[Stillinger-Weber (force field)] Hg5Se4Te (space group I-4m2), -1% uniaxial strain parallel to [001]: energy relative to the unstrained cell = 0.309 meV/atom, uniaxial stress, positive in tension = -0.344 GPa
[LDA] GeTeSe4 (space group Cmmm): density of states within about 0.2 eV of the Fermi level = 0.693 states/eV per atom
[LAK] Fe2NF (space group R-3m): density of states within about 0.2 eV of the Fermi level = 0.567 states/eV per atom, mean Fermi velocity = 2.956 10⁵ m/s, spin polarisation near the Fermi level = -44.01 %, largest spin moment on one atom = 3.228 μB
[HSE06@PBE] CaSn3O4, nanosheet (remark: doubtful): electron affinity = 1.7 eV
[PBE+D3] CaMg2Sb2 (space group P-3m1), -1.2% uniaxial strain parallel to [1-100]: hole mass (harmonic mean over directions) = 0.202 m_e, energy relative to the unstrained cell = -0.955 meV/atom, uniaxial stress, positive in tension = -0.818 GPa
[PW91] ZrNbN2 (space group P4/mmm), +1.5% uniaxial strain along [100]: density of states within about 0.2 eV of the Fermi level = 0.468 states/eV per atom
[PBEsol] MoNbN2 (space group P4/mmm): density = 8.868 g/cm³, mean distance to the nearest neighbour = 2.165 Å, lattice constant a = 3.063 Å, lattice constant c = 4.329 Å, mean distance from the Mo site to its 6 nearest neighbours = 2.165 Å
[PBE+D3(BJ)] Fe3SeTe2 (space group P4mm), uniaxial ε_[100] = +3%, ε⊥ = 0: magnetic moment = 1.0 μB per atom
[MACE-MPA-0 (machine-learned potential)] La2ScAlO6 (space group I4/m): volume = 12 Å³ per atom
[LDA] MoO3-II (space group P21/m): formation energy = -2.1 eV per atom; vs measured: MoO3 (orthorhombic MoO3 type, Pnma): formation enthalpy -180.3 kcal/mol (298 K)
[revPBE] Ti2N2ClBr (space group Pmm2), biaxial ε∥ = +1.5%, (001) plane: calculated smallest direct gap = 0.550 eV
[PBEsol+U+D3] LiAlO2 (space group R-3m): volume = 10 Å³ per atom; vs measured: LiAlO2 (P41212): volume 10.52 Å³/atom (diffraction)
[PBEsol] NaH (space group Fm-3m): density = 1.447 g/cm³, mean distance to the nearest neighbour = 2.397 Å, lattice constant a = 4.794 Å, mean distance from the Na site to its 6 nearest neighbours = 2.397 Å; vs measured: density 1.37 g/cm³ (halite type), a = 4.89 Å (rock salt)
[PET-OMat-S (machine-learned potential)] zinc-blende BP (space group F-43m), biaxial ε∥ = +0.75%, (001) plane: volume = 12 Å³ per atom; vs measured: unstrained BP (F-43m): volume 11.77 Å³/atom (diffraction)
[PET-MAD-S 1.6 (machine-learned potential)] rutile TiO2 (space group P42/mnm): volume = 10 Å³ per atom; vs measured: volume 10.41 Å³/atom (diffraction)
[PBE] Mn2PAs (space group Pmn21), biaxial ε∥ = +3%, (001) plane: spin polarisation near the Fermi level = -39.61 %, largest spin moment on one atom = 1.802 μB
[Stillinger-Weber (force field)] Hg2SeS (space group P-4m2): volume = 27 Å³ per atom
[LDA] cubic perovskite SrNbO3 (space group Pm-3m) (remark: doubtful): density of states within about 0.2 eV of the Fermi level = 0.247 states/eV per atom
[LDA] MgCd2STe2 (space group Imm2): volume = 29 Å³ per atom
[vdW-DF] AgNiSn2 (space group P-3m1): density of states within about 0.2 eV of the Fermi level = 0.514 states/eV per atom, mean Fermi velocity = 6.771 10⁵ m/s
[LDA] MoSeTe (space group P-6m2) (remark: doubtful): electron effective mass = 0.45 electron masses
[vdW-DF-C09] GeSi4C5 (space group I-4m2): volume = 11 Å³ per atom
[r²SCAN] epsilon-Bi2O3 (space group Pccn): calculated smallest direct gap = 2.648 eV; vs measured: Bi2O3 (β, tetragonal, P-421c): band gap 2.58 eV
[LDA] Cd5HgS2Se4 (space group P3m1), biaxial ε∥ = +1.6%, (0001) plane: calculated band gap = 0.2 eV
[r²SCAN] HfNbTe4 (space group P2/m): density of states within about 0.2 eV of the Fermi level = 0.539 states/eV per atom
[PBEsol] wurtzite MgTe, pressurized to 3 GPa: volume = 31 Å³ per atom; vs measured: MgTe (P63mc) at ambient pressure: volume 33.00 Å³/atom (diffraction)
[HSE06@PBE] Ge3Si3N8 (space group R3): calculated band gap = 4.4 eV
[PBE] Co2PAs2Cl (space group P21), +2.4% [001]/[010] shear strain: calculated band gap = 0.0 eV
[vdW-DF] CoAgNi (space group P3m1), -1.5% uniaxial strain parallel to [0001] (remark: doubtful): calculated band gap = 0.0 eV
[TPSS] Ba3ZrPbSnO9 (space group Amm2) (remark: doubtful: it includes the strain energy of another functional's geometry): formation energy = -2.5 eV per atom
[PBE+U] Ca2InMnO5 (space group Ima2): formation energy = -2.6 eV per atom
[PBE+U] V2Cr2O5F7 (space group C2): largest spin moment on one atom = 2.700 μB